Computed values

[r²SCAN] ordered Ge0.5Si1.5CN4 in No. 6: volume = 9 Å³/atom
[r²SCAN] Ta3NbW2C6 in P-62m: volume = 11 Å³/atom
[MACE-MPA-0 (machine-learned potential)] CaZn5 in No. 191: volume = 18 Å³/atom
[vdW-DF-cx] BaSrCuWO6 in No. 82 (remark: doubtful: it relaxed to a cell whose proportions differ from the given one's by over 8%): volume = 13 Å³/atom
[PET-OMat-S (machine-learned potential)] ZnCuCo4S8 in F-43m: volume = 16 Å³/atom
[GGA-PBEsol] FeNiB in No. 46: volume = 9 Å³/atom
[GGA-PBEsol] InAl2P3 in No. 156: volume = 22 Å³/atom
[LDA] Si3CGe2 in No. 156: volume = 17 Å³/atom
[GGA-PBEsol] diamond (carbon): volume = 6 Å³/atom [experiment: volume = 5.67 Å³/atom (303 K, diffraction)]
[PW91] Si2GeC in No. 115: volume = 15 Å³/atom
[LDA] ordered Cs0.5K0.5Cl in No. 12: volume = 28 Å³/atom
[LDA] NaAgSc2Te2Se2 in No. 123: volume = 23 Å³/atom
[MACE-MPA-0 (machine-learned potential)] ordered Al0.5In0.5CuO2 in No. 164: volume = 12 Å³/atom
[GGA-PBE] chalcopyrite zinc germanium phosphide in No. 122: volume = 21 Å³/atom [experiment: volume = 20.05 Å³/atom (diffraction)]
[LDA] cupric oxide in No. 186: volume = 11 Å³/atom [experiment: CuO (C2/c): volume = 10.11 Å³/atom (diffraction)]
[GGA-PBE] ordered Hf0.5Zr0.5O2 in No. 7: volume = 12 Å³/atom
[GGA-PBEsol] HfWO5 in No. 6: volume = 14 Å³/atom
[PET-OMat-S (machine-learned potential)] ordered Zn0.5Cd0.5Te in No. 43: volume = 33 Å³/atom
[GGA-PBE] SrMg3 in P63/mmc: volume = 30 Å³/atom
[GGA-PBE] ordered BiSbTe2.5Se0.5 in No. 8: volume = 35 Å³/atom
[r²SCAN] HfZr2N3 in No. 71: volume = 12 Å³/atom
[GGA-PBE] Sn in P6/mmm: volume = 28 Å³/atom [experiment: Sn (I41/amd): volume = 27.05 Å³/atom (diffraction)]
[GGA-PBEsol] ordered Rb0.5K0.5Ba0.5Sr2.5 in No. 38: volume = 58 Å³/atom
[r²SCAN] ZrSiC2 in R3m: volume = 13 Å³/atom